DFT results

Compound	Space group	Method	Result	experiment
KScO2	I-42d	HSE06	calculated least direct gap 5.27 eV	-
LiClO4	P-43m	HSE06	calculated least direct gap 8.50 eV	-
triclinic LiNa₅Si₂O₇	P1̄	HSE06	calculated least direct gap 5.52 eV	-
Cu2BI5	C2	HSE06+D3	calculated least direct gap 3.38 eV; density 5.56 g/cm³; energy above competing phases 34 meV/atom	-
cubic perovskite PbRbBr₃	-	HSEsol	calculated least direct gap 2.02 eV; calculated band gap with spin-orbit coupling 0.70 eV; density 4.37 g/cm³; energy above competing phases 56 meV/atom	-
delafossite CrAgO₂	-	r2SCAN+U	calculated least direct gap 2.53 eV	smallest direct gap = 2.9 eV (powder, diffuse reflectance)
rhombohedral BaGeF₆	R3̄m	PBE	calculated least direct gap 5.66 eV	-
cubic WBiBaKO₆	F4̄3m	HSE06	calculated least direct gap 3.03 eV	-
trigonal YKP₂O₆	P3̄1c	HSE06	calculated least direct gap 6.51 eV	-
rhombohedral SbSiTe₃	R3̄	HSE06	calculated least direct gap 0.93 eV	band gap = 0.6 eV (powder, optical absorption edge)
monoclinic ordered KGe₀.₅Si₀.₅	C2/c	HSE06	calculated least direct gap 1.79 eV	-
orthorhombic Cs₂H₁₇	Pmm2	HSE06	calculated least direct gap 3.46 eV	-
monoclinic Zr₃Sc₄S₁₂	P2/m	HSE06	calculated least direct gap 1.63 eV	-
monoclinic La₂BrCl₂	C2/m	HSE06	calculated least direct gap 0.88 eV	-
orthorhombic Cs₂KOsO₆	Imm2	r2SCAN	calculated least direct gap 0.65 eV	-
orthorhombic LuSI	Pmmn	HSE06	calculated least direct gap 3.41 eV	-
monoclinic BiKClF₆	Cm	HSE06	calculated least direct gap 2.73 eV	-
tetragonal BiCs	P4₁22	PBE	calculated least direct gap 0.46 eV	-
rhombohedral CuLiO₂	R3̄m	HSE06+D3	calculated least direct gap 2.82 eV; density 5.22 g/cm³	-
tetragonal HfSrO₃	I4/mcm	HSE06	calculated least direct gap 5.78 eV	HfSrO3 (Pnma): band gap = 6.1 eV (film, spectroscopic ellipsometry)
K2Pd3Se4	Fmmm	HSE06	calculated least direct gap 1.70 eV	-
orthorhombic Be₂ZnO₃	Cmcm	r2SCANh	calculated least direct gap 5.28 eV; density 3.99 g/cm³; energy above competing phases 153 meV/atom	-
LaLuO3	C2/m	HSE06	calculated least direct gap 5.53 eV; density 8.16 g/cm³	LaLuO3 (perovskite, Pnma): optical gap = 5.6 eV
CaMn2P2	P-3m1	HSE06+D3	calculated least direct gap 2.09 eV; density 3.64 g/cm³	-